Simulation summary

Ti4AlC2O (P-6m2) was studied in PBEsol, where its bulk modulus K equals 182 GPa.
Within r2SCAN, Sn4Si7C (P3m1) is found to have a D(E) averaged from about 0.4 eV below to about 0.4 eV above E_F of 0.119 states/eV per atom.
Zn2AlNS2 (Cmc2_1) was studied in PBEsol, where its m_e* equals 0.21 m_0.
VRuFeIn (F-43m) was studied in HSE12s, where its shear modulus (VRH average) equals 111.3 GPa, its Hill Young's modulus E_H equals 284.1 GPa, its elastic stiffness constant C11 equals 343.2 GPa, its elastic stiffness constant C12 equals 146.5 GPa, its elastic stiffness constant C44 equals 120.8 GPa and its Hill-averaged Poisson ratio equals 0.277.
Within r2SCAN-L, ordered GeSe0.25S0.75 (P1) (remark: doubtful: it includes the strain energy of another functional's geometry) is found to have an energy per atom referenced to the Cm atomic arrangement of -0.454 meV atom⁻¹.
Rb2Sn2AsBi (P3m1) (lattice parameters set to Rb2Sn2SbBi values) was studied in r2SCAN, where its theoretical lowest direct band-gap energy E_dir equals 0.353 eV.
Zn4O3Se (I-42m) was studied in PBEsol, where its shear modulus (VRH average) equals 34.46 GPa, its Hill Young's modulus E_H equals 94.09 GPa, its elastic stiffness constant C11 equals 150.1 GPa, its elastic stiffness constant C12 equals 104.5 GPa and its elastic stiffness constant C13 equals 104.1 GPa.
Ni2MnFe (P4/mmm) was studied in HSE06, where its theoretical bandgap energy equals 0.00 eV.
In2AlNAs2 (P-3m1) was studied in LDA, where its D(E) averaged from about 0.2 eV below to about 0.2 eV above E_F equals 0.359 states/eV per atom.
MnNiS2O8 (P-3m1) was studied in HSE12s, where its lowest q = 0 optical phonon frequency ν_opt (minus sign if imaginary) equals 12.10 cm^-1.
Within HSE06+D3, carbon dioxide (P4_2/mnm) is found to have an elastic stiffness constant C33 of 11.10 GPa, an elastic stiffness constant C44 of 6.40 GPa and a Hill-averaged Poisson ratio of 0.310. Experimentally, CO2 (Pa-3) has a Poisson's ratio of 0.26 (80 K).
Within LDA, AuSnBi (I4mm) (on the lattice of AgSnBi) (remark: doubtful) is found to have a D(E) averaged from about 0.2 eV below to about 0.2 eV above E_F of 0.494 states/eV per atom and an average band velocity magnitude at E_F of 7.548 10⁵ m/s.
TiPd5Si (P4/mmm) was studied in r2SCAN, where its cell parameter a equals 3.927 Å, its cell length c equals 6.778 Å, its volumetric mass density equals 9.659 g/cc and its average nearest-neighbor distance equals 2.532 Å.
Within PBEsol, TaWIrPt5 (Amm2) (lattice parameters set to TaWIrCo5 values) is found to have a D(E) averaged from about 0.2 eV below to about 0.2 eV above E_F of 0.600 states/eV per atom, a shear modulus (VRH average) of 255.9 GPa, a Hill Young's modulus E_H of 698.3 GPa, a Hill-averaged Poisson ratio of 0.365, a polycrystalline longitudinal elastic wave velocity v_l of 6.717 km/s and a polycrystalline transverse sound velocity of 3.100 km/s.
Within HSE06, Nb4Mo3Ni2 (P-3m1) (-2.25% uniaxial strain along [1-100], other dimensions held) is found to have a D(E) averaged from about 0.2 eV below to about 0.2 eV above E_F of 0.625 states/eV per atom, a strain energy per atom of 8.460 meV atom⁻¹ and a uniaxial stress (+ tensile, − compressive) of -8.014 GPa.
Mg3Zn3Se5Te (P3m1) was studied in r2SCAN, where its cell parameter a equals 4.159 Å, its cell length c equals 20.42 Å, its volumetric mass density equals 4.298 g/cc and its average nearest-neighbor distance equals 2.508 Å.
Within SevenNet-l3i5 (machine-learned potential), Sc6Co2Ru3 (Immm) (remark: without LO-TO splitting) is found to have a highest-frequency Γ mode without LO–TO splitting of 251 cm^-1.
Within r2SCAN-L, La2Pd4Pt2Al (C2/m) (+1.2% [001] uniaxial strain) is found to have a D(E) averaged from about 0.2 eV below to about 0.2 eV above E_F of 0.378 states/eV per atom.
Within r2SCAN+D3(BJ), GeSn3S5Te3 (P3m1) is found to have a volumetric mass density of 5.277 g/cc, an average nearest-neighbor distance of 2.650 Å, a cell parameter a of 3.742 Å, a cell length c of 25.22 Å and an average distance from the Ge site to its 3 nearest neighbors of 2.530 Å.
Mg2Hg4SSe5 (P3m1) (under biaxial strain of -1% in the (0001) plane) was studied in SevenNet-l3i5 (machine-learned potential), where its cell volume per atom equals 28.6 Å³ per atom.
Within PET-MAD-S 1.6 (machine-learned potential), RaSr2PdO5 (Immm) (+0.8% [010] uniaxial strain) is found to have a cell volume per atom of 15.7 Å³ per atom.
FeMo4CoAl6 (Amm2) was studied in PET-OMat-S (machine-learned potential), where its lowest q = 0 optical phonon frequency ν_opt (minus sign if imaginary) equals -138.5 cm^-1.
Within HSE06, TaMo (Fd-3m) (on the lattice of WMo) is found to have a D(E) averaged from about 0.2 eV below to about 0.2 eV above E_F of 0.594 states/eV per atom, a shear modulus (VRH average) of 76.99 GPa, a Hill Young's modulus E_H of 213.0 GPa, an elastic stiffness constant C11 of 468.0 GPa, an elastic stiffness constant C12 of 223.6 GPa and an elastic stiffness constant C44 of 56.00 GPa.
GaB3N2As2 (P-6m2) was studied in rev-vdW-DF2, where its ΔE_f equals 1.59 eV per atom.